Calculated properties

formula, space group, system, functional, remark, magnetic moment [μB per atom], expt.
La2Mn2O3S2, I4/mmm, at the lattice parameters of La2Fe2O3S2, r2SCAN+rVV10, -, 1.1, -
Ba2CuAuO4, P4/mmm, "-3% (100) biaxial strain, out-of-plane dimension fixed", DFT (LDA), -, 0.0, -
Mn2FeCoAs8, C2/m, -, rVV10, -, 0.2, -
Mn2CoIn, F-43m, -, optPBE-vdW, not the ground state, 2.0, "saturation moment per atom 0.475 μB (polycrystal, 5 K, SQUID)"